Simulation summary

Compound  Space group  System  Theory  Remark  Result  experiment
GeSi5N8  Pm  neutral Si vacancy (site 3 of 5), 28-atom cell  DFT (PBE)  -  total magnetization of the cell 4 μB; highest spin moment of any atom 0.622 μB  -
tetragonal V2CN  P4/mmm  point defect B_{C}, 1 in 8  DFT (PBE)  -  unit-cell parameter a 2.927 Å; lattice parameter c 4.155 Å; doped-site bond distance d_avg, averaged over the 6 nearest neighbours 2.117 Å; lattice volume change on a per-atom basis 0.494 %  -
hexagonal Y4As2S3  P-6m2  point defect Hf_{Y} (10-fold site), 1 in 12  PET-OMAD-S (machine-learned potential)  -  substitutional energy 1.29 eV  -
TaNb2N3  P-6m2  neutral N interstitial, 24-atom cell, from the pure elements  LAK  doubtful: it includes the strain energy of another functional's geometry  formation energy 6.08 eV  -
trigonal Ge3SSeTe(11-20) surface  P3m1  7.9 Å film  HSE06 hybrid DFT  -  VBM depth below vacuum 4.99 eV  -
trigonal Na2BaMgPNO8  P3  -  DFT (PBE)  -  incompressibility 72 GPa  -
rhombohedral TaS2  R-3m  isolated sheet, 4 layers  RPBE  -  density of states within about 0.2 eV of the Fermi energy 0.479 states/eV per atom  -
monoclinic Al5GaAs4Sb2  Cm  -  WC  -  me* 0.34 m0  -
tetragonal ZrAl3(1 0 0) surface  -  8.0 Å film  DFT (PBE)  -  work function 4.25 eV  ZrAl3 (phase not stated): work function = 3.31 eV (1400 K, approximate)
B1 CdO  -  neutral point defect O_{i}, 32-atom cell  DFT (PBE)  -  maximum host-atom displacement 0.709 Å  -
trigonal KAgBr2(10-10) surface  P-3m1  14.7 Å film  PW91  -  electron affinity 3.25 eV  -
B4 MgO(10-10) surface  -  11.4 Å film  DFT (PBEsol)  -  average nearest-neighbour interatomic distance 1.934 Å; vertical distance between the film's topmost and bottommost nuclei 9.396 Å; minimum nearest-neighbour distance 1.887 Å  -
orthorhombic MoW3S8  Imm2  neutral point defect V_{S} (site 3 of 4), 24-atom cell  PBE+D3(BJ)  -  calculated largest gap near EF 0.207 eV; calculated E_gap (HOMO-LUMO) 0.207 eV  Mo0.25W0.75S2 (alloy, P63/mmc): band gap = 2.27 eV (1 layer, 300 K, scanning tunnelling spectroscopy)
monoclinic As2S3  C2/m  -  PBE+D3(BJ)  -  unit-cell parameter a 12.85 Å; b-axis length 3.576 Å; lattice parameter c 8.953 Å  -
monoclinic Cd3Mg3Zn2S5Se3  Cm  -  DFT (PBE)  -  mass density 3.940 g/cm^3; average nearest-neighbour interatomic distance 2.465 Å; unit-cell parameter a 27.79 Å; b-axis length 4.119 Å; lattice parameter c 7.150 Å; β (conventional cell) 104.9 degrees  -
SnGeSe4  P2/m  neutral Ge-on-Sn antisite, under +1.5% of biaxial strain in the (100) plane ({0001} on the underlying hexagonal axes), 24-atom cell  rev-vdW-DF2  -  density of states within about 0.4 eV of the Fermi energy 0.305 states/eV per atom  -